DFT results

DFT-PBEsol run on Ga2AlN2As [P3m1] finished: density of states within about 0.4 eV of the Fermi level = 0.180 states/eV per atom
LAK run on HfZrTaVTe8 [P2/m] finished: net moment = 0.17 μB/atom
SCAN run on GeC5 [P3m1], (11-20) slab, t_film = 8.3 Å finished: ionization energy = 5.06 eV
DFT-PBE run on GeBi2Te4, Ti substituting for Bi (site 2 of 2) in a sheet, on 1 of 8 sublattice sites (remark: doubtful) finished: electron affinity = 4.32 eV
PET-OMat-S (machine-learned potential) run on CoPdSi2 [P2_1/m], (010) slab, t_film = 8.2 Å finished: surface energy = 1.70 J/m2
HSE03 run on MnCoF4, (100) thin film, ~10 Å thick ({110} of the parent tetragonal lattice) (remark: not the ground state) finished: net moment = 1.33 μB/atom
DFT-PBEsol run on hexagonal CdSe finished: elastic constant C44 = 12.88 GPa, Poisson's ratio (Hill average) = 0.368, longitudinal speed of sound in a polycrystal = 3.566 km/s, transverse speed of sound in a polycrystal = 1.627 km/s, elastic Debye temperature = 179.5 K; vs lab value: C44 13.15 GPa (single crystal, 300 K), Poisson's ratio 0.37, longitudinal speed of sound 3.68 km/s (polycrystal, 295 K, ultrasonic pulse-echo), transverse speed of sound 1.54 km/s (300 K), Debye temperature 181 K
rev-vdW-DF2 run on NbWS2Te2 [P3m1] (remark: doubtful) finished: density of states within about 0.4 eV of the Fermi level = 0.457 states/eV per atom
DFT (LDA) run on W3S4Se2 [P3m1], neutral Se interstitial, 36-atom cell, from the pure elements (remark: doubtful: it includes the strain energy of another functional's geometry) finished: defect formation energy = 2.51 eV
DFT-PBEsol run on rhombohedral GeSe, (11-20) slab, t_film = 15.7 Å finished: ionization energy = 4.76 eV; vs lab value: GeSe (orthorhombic layered, Pnma): ionisation energy 5.48 eV (XPS)
DFT-PBE run on MgZnO2 [R-3m], (11-20) slab, t_film = 6.0 Å (remark: doubtful: it includes the strain energy of another functional's geometry) finished: surface energy = 1.94 J/m2
PET-MAD-S 1.6 (machine-learned potential) run on ZrSnS2Te2 [P3m1], Ta substituting for Zr, on 1 of 4 sublattice sites (remark: doubtful: it includes the strain energy of another functional's geometry) finished: substitution energy = 2.24 eV